VIr in P4/mmm, same cell size and shape as VCu by DFT-r2SCAN → elastic constant C13 329.8 GPa, elastic constant C33 539.2 GPa, elastic constant C44 168.3 GPa, Poisson's ratio (Hill average) 0.358, longitudinal speed of sound in a polycrystal 6.320 km/s, transverse speed of sound in a polycrystal 2.974 km/s
MgZr₂Pt₄Zn in R3m, R3m-ordered, unlike-pair fraction 25% by r2SCAN-L (remark: doubtful: it includes the strain energy of another functional's geometry) → energy relative to the R-3m order with 100% unlike pairs 61.05 meV/atom
β-gallium(II) sulfide, under 1 GPa by rev-vdW-DF2 → volume 21 Å³/atom; vs experiment: GaS (P63/mmc) at ambient pressure: volume 21.57 Å³/atom (diffraction)
Cs2AuAs in Cmcm by DFT-PBEsol → lowest optical phonon at the zone centre (negative if imaginary) 32.86 cm⁻¹
CaTiPb₂O₆ in F4̄3m, same cell size and shape as CaZrPb₂O₆ by HSEsol+SOC → onset of strong absorption (10 per μm) 3.748 eV, reflectance at 589 nm 17.60 %, refractive index at 589 nm 2.446, extinction coefficient at 589 nm 0.000, refractive index at 193 nm 2.223, extinction coefficient at 193 nm 1.534
GeCSn₆ in Cmm2 by DFT-PBEsol → volume 29 Å³/atom
CdGd₃O in R3̄m, ε_[0001] = -1%, uniaxial by DFT-PBEsol → mean transverse strain 0.269 %
silver antimony sulfide (AgSbS₂) in Pnma, (010)-plane biaxial strain: +0.5% by PET-OMat-S+D3(BJ) (machine-learned potential) → energy relative to the unstrained cell 0.242 meV/atom, mean in-plane stress, positive in tension 0.351 GPa
FePd₆Sb in P4/mmm by DFT-PBEsol → lattice constant a 3.924 Å, lattice constant c 7.799 Å, density 11.29 g/cm³, mean distance to the nearest neighbour 2.723 Å, shortest distance from Fe to its first shell of neighbours 2.705 Å, longest distance from Fe to its first shell of neighbours 2.775 Å
InMnI₃ in C2/m by DFT-HSE06 → largest spin moment on one atom 4.505 μB
K2AgF3 in P-3m1 by PBEsol0 → theoretical smallest direct gap 4.705 eV
MoMnAs in P4̄3m, ε_[110] = +1.5%, uniaxial by DFT-HSE06 → volume 15 Å³/atom
MgRhCuZn in Pmmm by optPBE-vdW → volume 14 Å³/atom
Ni3Au2Zn3 in P-4m2, -1.5% uniaxial strain along [001] by WC → theoretical band gap 0.0 eV
RuCu₂O₂F₄ in C2/m by LDA+U → volume 12 Å³/atom
Hf2TiIrO8 in C2/m, -3% biaxial strain in the (001) plane by DFT-r2SCAN → net magnetic moment 0.1 μB/atom
epsilon-Bi2O3 in Pccn, +2% uniaxial strain along [100] by GW (G₀W₀@r2SCAN) → theoretical band gap 3.2 eV; vs experiment: Bi2O3 (phase not stated): band gap 2.8 eV (n-type)
MgPbZn₂Te₄ in Amm2 by DFT-r2SCAN → hole mass (harmonic mean over directions) 0.485 m_e
Hf₄MgC₂As in P6̄m2, ε_[0001] = +1.6%, uniaxial by DFT-r2SCAN → density of states within about 0.2 eV of the Fermi level 0.511 states/eV per atom, energy relative to the unstrained cell 2.584 meV/atom, uniaxial stress, positive in tension 2.991 GPa
LuN₂ in Fm3̄m by DFT (LDA) → volume 12 Å³/atom
orthorhombic zinc silicon nitride in Pna2₁ by mBJ → onset of strong absorption (10 per μm) 5.927 eV, reflectance at 589 nm 12.01 %, refractive index at 589 nm 2.061, extinction coefficient at 589 nm 0.000, refractive index at 193 nm 2.742, extinction coefficient at 193 nm 0.302; vs experiment: ZnSiN2 (Pna21): refractive index 2.18 (film, at 676.4 nm, in the basal plane, TM guided mode, assumed to be n_y)
HfGe in P63/mmc by WC → density of states within about 0.2 eV of the Fermi level 0.350 states/eV per atom, mean Fermi velocity 5.039 10⁵ m/s
HfVMo₂N₄ in P3m1, (0001)-plane biaxial strain: +0.5% by DFT-PBEsol → volume 10 Å³/atom
MoWB in P4/mbm by DFT-PBEsol → formation energy -0.3 eV/atom